Calculated properties

Na2WSe4 [Pnma] | r2SCAN+rVV10 | total (electronic + ionic) dielectric constant: 8
TlNbOF4 [C2] | r2SCAN+rVV10 | energy relative to competing phases: 8 meV per atom
BaAu5 [P6/mmm] | r2SCAN+rVV10 | average volume per atom: 22 Å^3/atom; vs measured: volume 21.23 Å³/atom (diffraction)
CaCdTi2O6 [R3] | DFT-r2SCAN | calculated density: 5.05 g cm⁻³ | energy relative to competing phases: 23 meV per atom | cohesive energy per atom: 5.93 eV atom⁻¹
Ta2N3 [P-4m2] | DFT-r2SCAN | net magnetization: 0.0 μB/atom
ScInS2 [R-3m] | DFT-r2SCAN | average volume per atom: 23 Å^3/atom
GaOCl [Pca21] | r2SCAN+D4 | calculated density: 3.40 g cm⁻³ | energy relative to competing phases: 1 meV per atom
NaVWO6 [Cm] | DFT-r2SCAN | net magnetization: 0.0 μB/atom